First-principles data

Ba<sub>2</sub>TbNbO<sub>6</sub> (I4/m, no. 87) by HSEsol -> cell volume per atom 14.7 Å³/atom [lab value: volume 15.19 Å³/atom (diffraction)]
Mn3Sn (P63/mmc) by RPBE -> isotropic modulus of rigidity 52.4 GPa, isotropic Young's modulus 127 GPa, ν<sub>iso</sub> 0.217, elastic tensor component C<sub>11</sub> 162 GPa, elastic tensor component C<sub>12</sub> 51.9 GPa, elastic tensor component C<sub>13</sub> 32.5 GPa [lab value: C13 18.1 GPa (hexagonal kagome, antiferromagnetic, single crystal, 300 K, resonant ultrasound spectroscopy)]
alpha-Mg<sub>3</sub>Bi<sub>2</sub> by r2SCAN+D3 -> computed E<sub>gap</sub> 0.29 eV [lab value: Mg3Bi2 (amorphous): optical gap 0.26 eV (film, 85 K, as deposited, unannealed, optical absorption)]
NaI (Fm-3m) by revTPSS -> ΔH<sub>f</sub> -1.35 eV per atom [lab value: formation enthalpy -287.7 kJ/mol, or -1.491 eV/atom (compiled standard enthalpy)]
calcite-type CdCO<sub>3</sub> by HSE06+D3, Reuss's bound, as under hydrostatic pressure -> compression modulus 101 GPa [lab value: bulk modulus 97 GPa (calcite structure, powder, 300 K, high-pressure energy-dispersive XRD)]
PrB<sub>6</sub> (Pm-3m, no. 221) by vdW-DF-cx -> a 4.137 Å [lab value: a = 4.121 Å (CaB6 type)]
BaNiF<sub>4</sub> (Cmc2<sub>1</sub>, no. 36) by PBE0 -> computed E<sub>gap</sub> 7.04 eV
chalcopyrite ZnSnSb<sub>2</sub> by r2SCAN+D4 -> cell volume per atom 31.2 Å³/atom
LiOH (P4/nmm, no. 129) by r2SCAN0 -> computed minimum direct energy gap 7.18 eV
Ni2ZrSn (Fm-3m) by r2SCANh -> ΔH<sub>f</sub> -0.54 eV per atom
olivine LiNiPO<sub>4</sub> by r2SCANh -> cell volume per atom 9.7 Å³/atom [lab value: volume 9.81 Å³/atom (diffraction)]
MoBr<sub>3</sub> (Pmmn, no. 59) by BLYP (remark: it relaxed far from the starting structure) -> a 6.273 Å, b-axis lattice constant 21.811 Å, c-axis lattice parameter 12.548 Å [lab value: a = 6.06, b = 11.423, c = 6.595 Å (diffraction, on the paper's own axes)]
skutterudite CoSb<sub>3</sub> by PET-OMat, Reuss's bound at 300 K, on a structure that the potential relaxed and DFT didn't -> compression modulus 79 GPa [lab value: bulk modulus 95 GPa (skutterudite (CoAs3 type), powder, high-pressure XRD)]
MoSi2-type Hf2Cu (I4/mmm) by r2SCANh -> a 3.157 Å, c-axis lattice parameter 11.226 Å [lab value: a = 3.17, c = 11.133 Å (MoSi2 type)]
TaPt<sub>3</sub> (P2<sub>1</sub>/m, no. 11) by MACE-MPA-0 (a learned potential that was trained on PBE), at its own relaxed structure and not DFT's -> cell volume per atom 15.8 Å³/atom [lab value: volume 15.35 Å³/atom (diffraction)]
rock-salt YbSe (Fm-3m) by BEEF-vdW -> a 5.955 Å [lab value: a = 5.934 Å]
rock-salt LiH by vdW-DF2 -> a 4.033 Å [lab value: a = 4.083 Å (fcc)]
L12 ZrRh<sub>3</sub> (Pm-3m, no. 221) by LAK -> a 3.995 Å [lab value: a = 3.927 Å]
1:2 ordered perovskite Ba<sub>3</sub>MgTa<sub>2</sub>O<sub>9</sub> by r2SCAN+rVV10 -> static relative permittivity 26.1 [lab value: static permittivity 25 (polycrystal, microwave permittivity)]
YbPO4 (I41/amd) by r2SCAN+rVV10 -> ΔH<sub>f</sub> -3.15 eV per atom [lab value: formation enthalpy -1937 kJ/mol (powder, 298 K, oxide-melt drop solution calorimetry)]
rutile-type FeF<sub>2</sub> by PET-OMat, Reuss's bound at 300 K, on a structure that the potential relaxed and DFT didn't -> compression modulus 86 GPa [lab value: bulk modulus 100 GPa (rutile, single crystal, 298 K, isothermal, K' fixed at 4.65, X-ray diffraction compression)]
Nb5Ge3 (I4/mcm) by revPBE -> a 10.257 Å, c-axis lattice parameter 5.186 Å [lab value: a = 10.148, c = 5.152 Å (α, Mo5Si3 type)]
K<sub>2</sub>CuGa<sub>3</sub>Se<sub>6</sub> (C2/c, no. 15) by vdW-DF-cx -> computed E<sub>gap</sub> 1.21 eV
marcasite-type RuAs<sub>2</sub> by HSE06+D3 -> computed minimum direct energy gap 1.63 eV
Cr2O3 (R-3c) by RPBE -> elastic tensor component C<sub>33</sub> 304 GPa, elastic tensor component C<sub>44</sub> 133 GPa, elastic tensor component C<sub>66</sub> 89.6 GPa [lab value: C33 362 GPa (eskolaite, 298 K), C44 159 GPa (single crystal)]
cubic BAs (F-43m), on the r2SCAN structure by HSE06 with spin-orbit coupling -> computed minimum direct energy gap 3.89 eV [lab value: smallest direct gap 4.12 eV (298 K, ellipsometry)]
orthorhombic Ba<sub>2</sub>YCu<sub>3</sub>O<sub>7</sub> by PBEsol, Reuss's bound at 300 K, on the crystal relaxed again in that -> compression modulus 114 GPa [lab value: bulk modulus 70.8 GPa (295 K, bulk YBCO with microcracks)]
BiCu<sub>3</sub>O<sub>2</sub>(SeO<sub>3</sub>)<sub>2</sub>Cl francisite, r2SCAN-D4 optimized structure by HSE06 (remark: on the structure from r²SCAN+D4) -> high-frequency dielectric constant 3.96
Ba<sub>6</sub>Al<sub>4</sub>(B<sub>6</sub>O<sub>13</sub>)(B<sub>6</sub>O<sub>14</sub>)(BO<sub>3</sub>)<sub>2</sub> (P-1, no. 2) by r2SCAN -> a 7.024 Å, b-axis lattice constant 13.928 Å, c-axis lattice parameter 14.754 Å, unit cell angle ∠(b, c) 86.62 deg, lattice angle β 89.00 deg, angle between the a and b axes 83.49 deg
ThSi2-type BaGe<sub>2</sub> by HSEsol -> computed E<sub>gap</sub> 0.00 eV [lab value: BaGe2 (orthorhombic, Pnma): band gap 1.0 eV]
chalcocyanite (CuSO<sub>4</sub>) by r2SCAN+D4 -> computed E<sub>gap</sub> 1.13 eV
corundum-type Ti<sub>2</sub>O<sub>3</sub> by revPBE+D3 -> computed E<sub>gap</sub> 0.00 eV [lab value: band gap 0.2 eV (corundum, approximate, semiconducting phase below 390 K)]